| formula | space group | system | functional | remark | result | experiment |
|---|---|---|---|---|---|---|
| F6 In3 Mo1 | Fm-3m | - | r2SCAN+U | - | volume 19.2 Å³ per atom | - |
| (10-12) As3 B1 Nb4 surface | P6_3/mmc | - | GGA-PBEsol | - | surface energy 2.39 J/m² | - |
| Rb11Ag3O5 | R-3m | - | r2SCAN+rVV10 | - | least plasma energy over polarisations 0.09 eV; ratio of the second-greatest to the greatest of the three principal plasma energies 1; share of sunlight that a flat surface absorbs 63 %; transmittance of daylight through a film 10 nm thick 86 %; plasmonic quality −ε1/ε2 at 633 nm 0.00; reflectance at 633 nm 12 % | - |
| GeSi7C8 | Pmm2 | carriers: both | PBEsol, with the gap widened to HSE06's | - | electronic permittivity with the gap widened to HSE06's 6.5; static permittivity with the gap widened to HSE06's 9.8 | - |
| Li1 Mo1 O2 | F-43m | - | r²SCAN | - | lattice thermal conductivity along a at 300 K by the Boltzmann equation in r2SCAN 12.35 W/(m K); lattice thermal conductivity along b at 300 K by the Boltzmann equation in r2SCAN 12.35 W/(m K); lattice thermal conductivity along c at 300 K by the Boltzmann equation in r2SCAN 12.35 W/(m K); free path beyond which half of the heat is carried at 300 K by the Boltzmann equation in r2SCAN 66.3 nm; mean lattice thermal conductivity with one isotope of each element at 300 K by the Boltzmann equation in r2SCAN 12.64 W/(m K); share of the heat-carrying phonons' scattering that is by four-phonon collisions at 300 K by the Boltzmann equation in r2SCAN 2.9 % | - |
| antiperovskite Li3HTe | - | temperature: 900, bands: hse06, carriers: holes, doping: 19 | perturbation theory (r2SCAN) | - | electronic permittivity, as AMSET was given it 5.5 | - |
| (231) Co1 Ge1 Mn1 surface | Ima2 | - | r²SCAN | - | surface energy 1.45 J/m² | - |
| Co1 Cs2 Na1 Pd3 Te6 | R-3m | - | r²SCAN | - | volume 30.3 Å³ per atom | - |
| Ag1 Mn4 O8 | P2/m | - | r²SCAN | - | formation energy -1.84 eV per atom | - |
| As2 Br2 Cd3 Hg1 | P2/m | - | r2SCAN+rVV10 | - | volume 28.5 Å³ per atom | - |
| Mg2 Nb1 O6 Sc1 | R3 | temperature: 300 | Boltzmann equation in PET-MAD, on a structure that the potential relaxed and DFT didn't | - | mean lattice thermal conductivity at 300 K by the Boltzmann equation in a learned potential 7.53 W/(m K); lattice thermal conductivity in its best direction at 300 K by the Boltzmann equation in a learned potential 7.71 W/(m K); lattice thermal conductivity in its worst direction at 300 K by the Boltzmann equation in a learned potential 7.18 W/(m K); ratio of the best direction's lattice thermal conductivity to the worst's at 300 K by the Boltzmann equation in a learned potential 1.07; mean lattice thermal conductivity with one isotope of each element at 300 K by the Boltzmann equation in a learned potential 7.57 W/(m K); mean width of the phonons, as a share of their frequency, at 300 K by the Boltzmann equation in a learned potential 1.80 % | - |
| Hf3Ru3As2Te | P-62m | - | r2SCAN+rVV10 | - | formation energy -0.72 eV per atom | - |
| Ag1 Li5 O8 P2 | Pm | gap: G0W0 | G0W0 from r2SCAN | - | calculated least direct gap by G0W0, before the exciton 6.70 eV | - |
| B1 F3 | Pm-3m | - | r²SCAN | - | shear modulus 125 GPa; Young's modulus 311 GPa | - |
| O6 Pt2 V1 | P4_2/mnm | temperature: 300 | Boltzmann equation in PET-OMat, on a structure that the potential relaxed and DFT didn't | without scattering by spins | mean lattice thermal conductivity at 300 K by the Boltzmann equation in a learned potential 35.03 W/(m K); lattice thermal conductivity in its best direction at 300 K by the Boltzmann equation in a learned potential 39.20 W/(m K); lattice thermal conductivity in its worst direction at 300 K by the Boltzmann equation in a learned potential 32.95 W/(m K); ratio of the best direction's lattice thermal conductivity to the worst's at 300 K by the Boltzmann equation in a learned potential 1.19; mean lattice thermal conductivity with one isotope of each element at 300 K by the Boltzmann equation in a learned potential 35.41 W/(m K); lattice thermal conductivity along a at 300 K by the Boltzmann equation in a learned potential 32.95 W/(m K) | - |
| Pd2 Rh1 Th1 | Cmcm | - | r2SCAN+rVV10 | - | magnetic moment 0.00 μB per atom | - |
| Ni1 O4 Pt1 | P2/m | temperature: 300 | Boltzmann equation in PET-MAD, on a structure that the potential relaxed and DFT didn't | - | mean lattice thermal conductivity at 300 K by the Boltzmann equation in a learned potential 37.19 W/(m K); lattice thermal conductivity in its best direction at 300 K by the Boltzmann equation in a learned potential 55.65 W/(m K); lattice thermal conductivity in its worst direction at 300 K by the Boltzmann equation in a learned potential 24.02 W/(m K); ratio of the best direction's lattice thermal conductivity to the worst's at 300 K by the Boltzmann equation in a learned potential 2.32; mean lattice thermal conductivity with one isotope of each element at 300 K by the Boltzmann equation in a learned potential 37.82 W/(m K); mean width of the phonons, as a share of their frequency, at 300 K by the Boltzmann equation in a learned potential 0.71 % | - |
| Ir1 O12 Rh3 W2 | Cmm2 | - | r2SCAN+U | - | calculated least direct gap 0.21 eV | - |
| Au2 Ba1 S2 | I4_1/amd | temperature: 300 | r2SCAN+rVV10 | - | lattice thermal conductivity along c at 300 K by the Boltzmann equation in r2SCAN 0.98 W/(m K) | - |
| ThCr2Si2-type SmNi2As2 | - | - | r2SCAN+rVV10 | - | shear modulus 60 GPa; Young's modulus 156 GPa | - |
| F2 Mg1 O2 Sn1 | Pmma | - | r²SCAN | - | shear modulus 71 GPa; Young's modulus 182 GPa | - |
| dolerophanite (Cu2O(SO4)) | - | - | r²SCAN | - | magnetic moment 0.00 μB per atom | CuS0.5O2.5 (alloy, C2/m): saturation moment per atom 0.0575 μB (along b, 1.5 K, neutron diffraction) |
| tetragonal GeS2 | I-42d | - | r2SCAN+rVV10 | - | formation energy -0.40 eV per atom | GeS2 (phase not stated): formation enthalpy -125.4 kJ/mol, or -0.4332 eV/atom (298 K) |
| Ba4 Br1 I3 K8 S1 Se11 Y4 | Pm | - | r²SCAN | - | formation energy -2.01 eV per atom | - |
| Al2 Ge1 O5 | Imm2 | - | r²SCAN | - | volume 9.7 Å³ per atom | - |
| Ba2Y2Sc2HfRu2As2O8 | I4/mmm | - | DFT-LDA | - | magnetic moment 0.00 μB per atom | - |
| As1 Hg1 K2 Sb1 Sr1 | Pmc2_1 | - | r²SCAN | - | volume 32.4 Å³ per atom | - |
| α-Pb3O2(SO4) | - | (10-1) face | r²SCAN | - | surface energy 0.27 J/m² | - |
| Ag1 In1 Mg2 S4 | Cm | - | TASK | - | calculated band gap 1.84 eV | - |
| ordered W0.5Mo0.5S2 | P-6m2 | temperature: 300 | r2SCAN+rVV10 | - | lattice thermal conductivity in r2SCAN with dispersion forces at 300 K in the best direction 142.8 W/(m K); mean lattice thermal conductivity with one isotope of each element at 300 K by the Boltzmann equation in r2SCAN 121.50 W/(m K); share of the heat-carrying phonons' scattering that is by four-phonon collisions at 300 K by the Boltzmann equation in r2SCAN 3.3 %; free path beyond which half of the heat is carried at 300 K by the Boltzmann equation in r2SCAN 271.1 nm; lattice thermal conductivity along a at 300 K by the Boltzmann equation in r2SCAN 142.82 W/(m K); lattice thermal conductivity along b at 300 K by the Boltzmann equation in r2SCAN 142.82 W/(m K) | - |
| Ge1 H3 Rb1 | R3m | - | r2SCAN+rVV10 | - | density 3.07 g/cm³; energy above competing phases 35 meV/atom; cohesive energy 2.55 eV/atom | - |
| Pt2ThSe4 | Cmmm | - | r2SCAN+rVV10, with independent particles | - | film's extinction coefficient k at 248 nm 1.78; film's refractive index n at 248 nm 2.35 | - |